Calculated properties

tetragonal CsKAgInCl6 (I-4m2) / HSEsol / calculated band-gap energy: 2.11 eV
tetragonal ordered InOBr0.5I0.5 (P4mm) / MACE-MPA-0+D3(BJ) (machine-learned potential) / wavenumber of the lowest-lying optical phonon at the Brillouin zone centre (negative if imaginary): -43.85 1/cm
Al3PSb2 (I-4m2) / GGA-PBEsol / a: 4.189 angstrom / c-axis lattice parameter: 17.74 angstrom / theoretical density: 3.792 g/cm^3 / average nearest-neighbour interatomic distance: 2.536 angstrom
In2AuBi (F-43m), on the lattice of Li2AuBi / r2SCAN meta-GGA / average DOS within approximately ±0.2 eV of the Fermi level: 0.400 states/eV per atom
orthorhombic Sn2AsF (Pmn2_1) / optB88-vdW (remark: doubtful) / wavenumber of the lowest-lying optical phonon at the Brillouin zone centre (negative if imaginary): -50.08 1/cm
hexagonal rhenium ditelluride (ReTe2) (P6_3/mmc) / DFT-LDA / V/N: 24.3 Å³ per atom
wurtzite aluminum nitride (P6_3mc) / r2SCAN meta-GGA / calculated band-gap energy: 4.74 eV; vs experiment: band gap = 6.2 eV (wurtzite, 300 K, direct)
monoclinic NbHf3O8 (P2/m) / r2SCAN meta-GGA (remark: doubtful) / average DOS within approximately ±0.4 eV of the Fermi level: 0.234 states/eV per atom
tetragonal Ba2ScMn3O8 (P4/mmm) / PBE+U / highest spin moment of any atom: 4.120 μB
chalcopyrite BeSiAs2 (I-42d) / GGA-PBEsol (remark: without LO-TO splitting) / highest Γ-point phonon frequency: 559 1/cm
monoclinic Co3NiGe2 (Pm), under +3% shear between [100] and [010] / GGA-PBEsol / average nearest-neighbour interatomic distance: 2.343 angstrom / minimum distance from Co to its nearest neighbors: 2.316 angstrom / longest Co–neighbour distance in the first coordination sphere: 2.797 angstrom
face-centered cubic silver / revPBE / second-order elastic constant C44: 45.65 GPa; vs experiment: C44 = 44.8 GPa (single crystal, 293 K, ultrasonic)
fcc aluminum, (001) in-plane biaxial strain of -1% / r2SCAN meta-GGA / average DOS within approximately ±0.2 eV of the Fermi level: 0.341 states/eV per atom / mean carrier speed at the Fermi energy: 15.48 10⁵ m/s / average in-plane normal stress (+ tensile, − compressive): -2.180 GPa
tetragonal Ti2PdZn (P4/mmm) / MACE-MPA-0 (machine-learned potential) / ΔE_f: -0.34 eV atom⁻¹
triclinic Ge2BiSbTe5 (P1), P1 ordering, 44% unlike pairs / GGA-PBEsol / ΔE_f: -0.08 eV atom⁻¹
orthorhombic BaPbSi2O6 (Amm2) / GGA-PBEsol / V/N: 13.8 Å³ per atom; vs experiment: BaPbSi2O6 (Cmcm): volume = 15.51 Å³/atom (296 K, diffraction)
trigonal BaSi2 (P-3m1), +1.5% shear strain between [11-20] and [0001] / WC (remark: doubtful) / mean carrier speed at the Fermi energy: 5.724 10⁵ m/s
hexagonal zinc sulfide, wurtzite input cell / r2SCAN meta-GGA (remark: doubtful: it includes the strain energy of another functional's geometry) / ΔE_f: -0.98 eV atom⁻¹; vs experiment: ZnS (phase not stated): formation enthalpy = -205.6 kJ/mol (298 K)
BaFe2NbO6 (R3) / SevenNet-0 (machine-learned potential) / wavenumber of the lowest-lying optical phonon at the Brillouin zone centre (negative if imaginary): 100.2 1/cm
1T-platinum diselenide, at the lattice parameters of PtS2 / LDA (VWN) / average DOS within approximately ±0.2 eV of the Fermi level: 0.279 states/eV per atom / mean carrier speed at the Fermi energy: 4.269 10⁵ m/s
monoclinic ScSbSeTe2 (C2/m) / DFT-LDA / V/N: 28.1 Å³ per atom
Co5AgNi4 (P3m1) / GGA-PBEsol / total magnetic moment per atom: 1.09 μB per atom
orthorhombic MgGeN2 (Pna21), +3% biaxial strain in the (100) plane, other dimensions held / optB88-vdW / calculated direct band gap: 2.147 eV; vs experiment: MgGeN2 (Pna21): band gap = 4.28 eV (film, optical transmittance)
germanium selenide (GeSe), 2D sheet / DFT-LDA (remark: doubtful) / electron effective mass m*: 0.12 mₑ